Computed values

| Crystal | Symmetry | Case | experiment | Theory | Remark | Result |
|---|---|---|---|---|---|---|
| ZnHgSSe | No. 25 | - | - | revPBE | doubtful: the gap is so narrow that the bands may be crossed or inverted | calculated bandgap energy 0.14 eV |
| magnesium zinc selenide (MgZnSe$_2$) | No. 160 | - | - | GW (G0W0 from PBE) | - | calculated bandgap energy 2.85 eV |
| nickel cesium selenide (Ni$_2$CsSe$_2$) | No. 139 | - | - | LAK | - | magnetic moment per atom 0.59 μ_B/atom |
| C | P43212 | - | C (diamond II, Fd-3m): band gap 5.47 eV | PBE+D4 | - | calculated bandgap energy 5.23 eV |
| intermetallic NiCoPd | No. 156 | - | - | SevenNet-0 (machine-learned potential) | - | modulus of rigidity (Hill average) 58.96 GPa; E$_{VRH}$ 161.2 GPa; C$_{11}$ 308.7 GPa; C$_{12}$ 162.6 GPa; C$_{13}$ 128.9 GPa; C$_{33}$ 363.9 GPa |
| In$_2$SeS | No. 160 | [1$\bar{1}$00]–[0001] shear strain: +1.12% | - | SevenNet-l3i5+D3(BJ) (machine-learned potential) | - | lowest zone-centre optic mode frequency (negative when imaginary) 34.09 1/cm |
| Cd$_5$S$_2$Se$_2$Te | No. 119 | -4.5% [001] uniaxial strain | - | r2SCANh | - | calculated smallest valence-to-conduction band gap at the same k-point 1.645 eV |
| hafnium oxide (HfO$_2$) | No. 60 | - | HfO2 (P21/c): volume 11.53 Å³/atom (diffraction) | SCAN | - | atomic volume 11.9 Å³ per atom |
| WV$_3$SeTe$_7$ | No. 6 | (001) in-plane biaxial strain of -0.5% | - | r2SCAN+rVV10 | - | density of states within about 0.4 eV of the Fermi energy 0.609 states/eV per atom; strain energy 0.520 meV per atom; mean biaxial stress (tension positive) -0.701 GPa |
| zirconium oxide (Zr$_3$O) | No. 167 | +1% [0001] uniaxial strain | unstrained Zr3O (R-3c): volume 17.83 Å³/atom (diffraction) | PBE | - | atomic volume 18.1 Å³ per atom |
| SrMnSn2 | I4/mmm | - | - | LDA | not the ground state | magnetic moment per atom 0.61 μ_B/atom |
| zirconium titanium oxide (ZrTiO$_4$) | No. 119 | - | ZrTiO4 (alloy, Pbcn): band gap 3.65 eV (diffuse reflectance at room temperature) | GW (G0W0 from PBEsol) | - | calculated smallest valence-to-conduction band gap at the same k-point 4.355 eV |
| Ga3B3N5Sb | P3m1 | - | - | r2SCAN+rVV10 | - | density of states within about 0.4 eV of the Fermi energy 0.065 states/eV per atom |
| Ge2BiSb3Te8 | Pm | +2% biaxial strain in the (001) plane, other dimensions held | - | PBE0@PBE | doubtful: the step to a band edge, which was taken from another method's bands, may not hold here | calculated bandgap energy 0.86 eV |
| Zr$_4$GeO$_{10}$ | No. 71 | - | - | SevenNet-l3i5 (machine-learned potential) | - | lowest zone-centre optic mode frequency (negative when imaginary) -274.5 1/cm |
| Sc2InGaO6 | R3 | -0.75% uniaxial strain along [11-20] | - | MACE-MPA-0 (machine-learned potential) | - | strain energy 0.432 meV per atom; stress along the uniaxial loading direction (positive for tension) -1.515 GPa |
| rubidium aluminum hydride (RbAlH$_4$) | No. 119 | - | - | HSE06@PBE | - | calculated smallest valence-to-conduction band gap at the same k-point 5.353 eV |
| PtAgCu2 | R-3m | - | - | PET-OMAD-S (machine-learned potential) | without LO-TO splitting | maximum zone-center phonon frequency (no LO-TO splitting) 234 1/cm |
| cubic GaP | - | - | bulk modulus 87.5 GPa (zinc blende, single crystal, single-crystal XRD in diamond anvil cell) | PBE+D3(BJ) | - | compression modulus 86 GPa |
| tantalum titanium nitride (TaTiN) | No. 129 | - | - | PBE | - | formation energy per atom -0.76 eV per atom |
| Li$_4$SrS$_2$Br$_2$ | No. 123 | - | - | SevenNet-0+D3(BJ) (machine-learned potential) | - | atomic volume 22.2 Å³ per atom |
| zinc indium aluminum oxide (Zn$_3$InAlO$_6$) | No. 160 | - | - | PBE | doubtful: it includes the strain energy of another functional's geometry | formation energy per atom -1.96 eV per atom |
| rocksalt GeS | No. 225 | - | GeS (Pnma): volume 20.48 Å³/atom (diffraction) | revPBE | - | atomic volume 20.5 Å³ per atom |
| tantalum tungsten molybdenum nitride (TaWMo$_2$N$_4$) | No. 156 | +0.5% [0001] uniaxial strain | - | PBEsol | - | density of states within about 0.4 eV of the Fermi energy 0.412 states/eV per atom; strain energy 0.555 meV per atom; stress along the uniaxial loading direction (positive for tension) 3.689 GPa |
| Sn$_4$Se$_5$S$_3$ | No. 8 | -1% [100] uniaxial strain | - | PBE | - | longest Sn bond length in the first coordination shell 2.751 angstrom; mean lateral strain ε$_{lat}$ 0.223 % |
| niobium sulfide (Nb$_2$S$_5$) | No. 10 | P = 3 GPa | - | r2SCAN+rVV10 | - | atomic volume 23.5 Å³ per atom |
| Li$_4$AsH | No. 88 | - | - | PET-MAD-S 1.6 (machine-learned potential) | - | C$_{44}$ 24.31 GPa; Hill-averaged Poisson ratio 0.269; longitudinal wave velocity of the polycrystalline aggregate 5.020 km s⁻¹; isotropic aggregate V$_S$ 2.823 km s⁻¹; Debye temperature (elastic) 377.1 K |
| W$_2$SSe$_3$ | No. 31 | (001) in-plane biaxial strain of -0.75% | - | GFN1-xTB (tight binding) | - | hole effective mass (harmonic mean over directions) 0.781 m₀; strain energy 1.355 meV per atom; mean biaxial stress (tension positive) -1.612 GPa |
| Al5InN4As2 | Cm | - | - | PET-OMat-S (machine-learned potential) | - | modulus of rigidity (Hill average) 44.28 GPa; E$_{VRH}$ 117.4 GPa; Hill-averaged Poisson ratio 0.326; H$_V$ (empirical estimate) 6.686 GPa; longitudinal wave velocity of the polycrystalline aggregate 6.379 km s⁻¹; isotropic aggregate V$_S$ 3.243 km s⁻¹ |
| intermetallic NbMoCo$_4$ | No. 216 | - | - | SevenNet-0 (machine-learned potential) | without LO-TO splitting | maximum zone-center phonon frequency (no LO-TO splitting) 357 1/cm |
| intermetallic Co$_2$PdNi$_2$ | No. 166 | - | - | PBE | - | magnetic moment per atom 1.01 μ_B/atom |
| hafnium tantalum zirconium silicide (HfTa$_2$ZrSi$_4$) | No. 25 | +3% biaxial strain parallel to (001), zero out-of-plane strain | - | r2SCAN | - | density of states within about 0.2 eV of the Fermi energy 0.400 states/eV per atom; strain energy 32.60 meV per atom; mean biaxial stress (tension positive) 9.638 GPa |